{"compound": "CaZnTeSO8", "space_group": "P3m1, trigonal", "method": "PET-OMat-S (machine-learned potential)", "remark": "without LO-TO splitting", "top zone-centre optical mode [1/cm]": 1070}
{"compound": "Pt7Ge2Si2", "space_group": "P3m1, trigonal", "method": "PET-MAD-S 1.6 (machine-learned potential)", "remark": "without LO-TO splitting", "top zone-centre optical mode [1/cm]": 393}
{"compound": "FeMn2TiO6", "space_group": "R3", "method": "r2SCAN meta-GGA", "remark": "without LO-TO splitting", "top zone-centre optical mode [1/cm]": 667}
{"compound": "CoPdNi6", "space_group": "P-6m2", "method": "EAM (force field)", "remark": "without LO-TO splitting", "top zone-centre optical mode [1/cm]": 294}
{"compound": "Pd4AuCuSn2", "space_group": "Pmmm, orthorhombic", "system": "biaxial ε∥ = -3%, (001) plane", "method": "DFT (PBEsol)", "remark": "without LO-TO splitting", "top zone-centre optical mode [1/cm]": 225}
{"compound": "C10H10Cl4N2Pt", "space_group": "C2/m, monoclinic", "system": "external pressure of 6 GPa", "method": "rVV10", "remark": "without LO-TO splitting", "top zone-centre optical mode [1/cm]": 3198}
{"compound": "Sr2Ag2MnO2Se2", "space_group": "I4/mmm", "method": "MACE-MPA-0 (machine-learned potential)", "remark": "without LO-TO splitting", "top zone-centre optical mode [1/cm]": 414}
{"compound": "Sc2FeGa4Ge2", "space_group": "I4/mmm, tetragonal", "method": "MACE-MPA-0 (machine-learned potential)", "remark": "without LO-TO splitting", "top zone-centre optical mode [1/cm]": 274}
{"compound": "Tl2O", "system": "sheet", "method": "CHGNet 0.3.0+D3(BJ) (machine-learned potential)", "remark": "without LO-TO splitting", "top zone-centre optical mode [1/cm]": 125}
{"compound": "Nb2CuAl3", "space_group": "R-3m, rhombohedral", "method": "DFT (PBEsol)", "remark": "without LO-TO splitting", "top zone-centre optical mode [1/cm]": 541}
{"compound": "Zr2Co2Li", "space_group": "Immm, orthorhombic", "method": "PET-OMat-S (machine-learned potential)", "remark": "without LO-TO splitting", "top zone-centre optical mode [1/cm]": 500}
{"compound": "NaAg3VTe4", "space_group": "P-43m, cubic", "method": "SevenNet-l3i5 (machine-learned potential)", "remark": "without LO-TO splitting", "top zone-centre optical mode [1/cm]": 227}
{"compound": "Pd2CuGa", "space_group": "P4/mmm, tetragonal", "system": "biaxially strained by +1.6% in the (001) plane, cell otherwise fixed", "method": "DFT (PBEsol)", "remark": "without LO-TO splitting", "top zone-centre optical mode [1/cm]": 214}
{"compound": "Ca2Au5Al2", "space_group": "P4/mmm", "method": "PET-OMAD-S (machine-learned potential)", "remark": "without LO-TO splitting", "top zone-centre optical mode [1/cm]": 340}
{"compound": "Ge6Si5C5", "space_group": "Cm, monoclinic", "method": "SevenNet-0 (machine-learned potential)", "remark": "without LO-TO splitting", "top zone-centre optical mode [1/cm]": 1042}
{"compound": "BaAu2SiS3Se", "space_group": "P1, triclinic", "method": "MACE-MPA-0 (machine-learned potential)", "remark": "without LO-TO splitting", "top zone-centre optical mode [1/cm]": 450}
{"compound": "Ti5Rh3", "space_group": "Im-3m, cubic", "method": "HSE06 hybrid DFT", "remark": "without LO-TO splitting", "top zone-centre optical mode [1/cm]": 275}
{"compound": "wurtzite ZnS", "space_group": "P63mc, hexagonal", "lab value": "ZnS (F-43m): highest zone-centre phonon = 278 cm⁻¹ (at 16 K, by Raman scattering)", "method": "r2SCAN meta-GGA", "remark": "without LO-TO splitting", "top zone-centre optical mode [1/cm]": 343}
{"compound": "SnSi5", "space_group": "R32, rhombohedral", "method": "GFN1-xTB (tight binding)", "remark": "without LO-TO splitting", "top zone-centre optical mode [1/cm]": 457}
{"compound": "InB6As7", "space_group": "R3", "method": "SOGGA", "remark": "without LO-TO splitting", "top zone-centre optical mode [1/cm]": 666}
{"compound": "Sc2TeS", "space_group": "R3m, rhombohedral", "method": "PET-OMat-S (machine-learned potential)", "remark": "without LO-TO splitting", "top zone-centre optical mode [1/cm]": 322}
{"compound": "CsK2Ag3C6", "space_group": "C2/m, monoclinic", "method": "MACE-MPA-0 (machine-learned potential)", "remark": "without LO-TO splitting", "top zone-centre optical mode [1/cm]": 1919}
{"compound": "cubic NaTaO3", "method": "DFT (PBEsol)", "remark": "without LO-TO splitting", "top zone-centre optical mode [1/cm]": 588}
{"compound": "TaAg2Cu", "space_group": "P4/mmm, tetragonal", "method": "PET-OMat-S (machine-learned potential)", "remark": "without LO-TO splitting", "top zone-centre optical mode [1/cm]": 186}
{"compound": "HfZrO4", "space_group": "P-4m2, tetragonal", "system": "biaxial ε∥ = +2.4%, (001) plane", "method": "DFT (PBEsol)", "remark": "without LO-TO splitting", "top zone-centre optical mode [1/cm]": 638}
{"compound": "ReO3", "space_group": "P6/mmm, hexagonal", "system": "lattice fixed to that of WO3", "method": "DFT (PBEsol)", "remark": "without LO-TO splitting", "top zone-centre optical mode [1/cm]": 820}
{"compound": "Sn2Pb3Se2Te3", "space_group": "R-3m, rhombohedral", "method": "PET-OMat-S (machine-learned potential)", "remark": "without LO-TO splitting", "top zone-centre optical mode [1/cm]": 141}
{"compound": "Co2NiSn", "space_group": "P4/mmm", "method": "DFT (PBEsol)", "remark": "doubtful: it relaxed to a cell whose proportions differ from the given one's by over 8%; without LO-TO splitting", "top zone-centre optical mode [1/cm]": 273}
{"compound": "InF3", "space_group": "Pm-3m", "method": "DFT (PBEsol)", "remark": "without LO-TO splitting", "top zone-centre optical mode [1/cm]": 542}
{"compound": "AuAl3In2Se8", "space_group": "P-4, tetragonal", "method": "DFT (PBEsol)", "remark": "without LO-TO splitting", "top zone-centre optical mode [1/cm]": 383}
{"compound": "Co4Ga", "space_group": "I4/m, tetragonal", "method": "DFT-LDA", "remark": "without LO-TO splitting", "top zone-centre optical mode [1/cm]": 280}
{"compound": "NpTe", "space_group": "Fm-3m", "method": "DFT (PBEsol)", "remark": "without LO-TO splitting", "top zone-centre optical mode [1/cm]": 158}